| Formula | Symmetry | Case | Theory | Remark | Result | lab value |
|---|---|---|---|---|---|---|
| rock-salt TiC | Fm-3m | +1.5% biaxial strain in the (001) plane | LAK | - | volume 10.6 A^3/atom | unstrained TiC (Fm-3m): volume 10.13 Å³/atom (diffraction) |
| TiAlN2 | Pmmn | - | MACE-MPA-0 (machine-learned potential) | - | bulk modulus B$_{0}$ 247 GPa | - |
| TiCaO$_{2}$Te | P3m1 | - | DFT-PBE | - | N(E) within ~0.2 eV of E$_{F}$ 0.244 states/eV per atom | - |
| NiPtCoW | Pmmm | - | DFT-PBEsol | doubtful | Fermi-surface average of v$_{F}$ 2.207 10⁵ m/s | - |
| SnSiO$_{4}$ | P2 | +2% uniaxial strain along [010], other dimensions held | mBJ | - | CBM effective mass 0.67 mₑ | - |
| Ge$_{2}$In$_{2}$O$_{5}$ | P$\bar{3}$m1 | - | HSE06@PBE | - | computed bandgap 1.06 eV | - |
| GaYN$_{2}$ | R$\bar{3}$m | - | PET-MAD-S 1.6 (machine-learned potential) | - | G$_{Hill}$ 59.10 GPa; isotropic Young's modulus in the Voigt–Reuss–Hill (VRH) scheme 160.2 GPa; elastic constant C$_{11}$ 326.8 GPa; elastic constant C$_{12}$ 139.0 GPa; elastic constant C$_{13}$ 94.20 GPa; elastic constant C$_{33}$ 351.1 GPa | - |
| Ni$_{2}$LaP$_{2}$ | I4/mmm | - | SCAN | doubtful: it relaxed to a cell whose proportions differ from the given one's by over 8% | N(E) within ~0.2 eV of E$_{F}$ 0.578 states/eV per atom | - |
| WMnB$_{2}$ | Amm2 | - | PET-OMat-S (machine-learned potential) | - | bulk modulus B$_{0}$ 276 GPa | - |
| CoAgGe2 | Pmn21 | - | MACE-MPA-0 (machine-learned potential) | - | volume 16.8 A^3/atom | - |
| NiPtCoMn | Pmmm | - | DFT-PBE | - | length of lattice vector a 3.681 Å; unit-cell parameter b 3.694 Å; c 3.729 Å; mass density 12.04 g/cm³; ⟨d$_{NN}$⟩ 2.608 Å; shortest Ni–neighbor distance in the first coordination shell 2.608 Å | - |
| B$_{2}$SbN | P$\bar{4}$m2 | - | DFT-PBE | - | N(E) within ~0.2 eV of E$_{F}$ 0.354 states/eV per atom; Fermi-surface average of v$_{F}$ 6.261 10⁵ m/s | - |
| FeRuBi$_{2}$O$_{6}$ | R3 | +1.6% uniaxial strain along [0001] | MACE-MPA-0 (machine-learned potential) | - | volume 13.1 A^3/atom | - |
| HfO2 | P42/nmc | - | PET-OMat-S+D3(BJ) (machine-learned potential) | without LO-TO splitting | top zone-centre optical mode 670 cm^-1 | HfO2 (P21/c): highest zone-centre phonon 773 cm⁻¹ (Raman scattering) |
| PrCr9Cd2 | R-3m | - | DFT-PBE | - | length of lattice vector a 5.080 Å; c 23.97 Å | - |
| WNi | P4/mmm | -3.6% biaxial strain in the (001) plane, other dimensions held | DFT-PBE | without LO-TO splitting | top zone-centre optical mode 286 cm^-1 | - |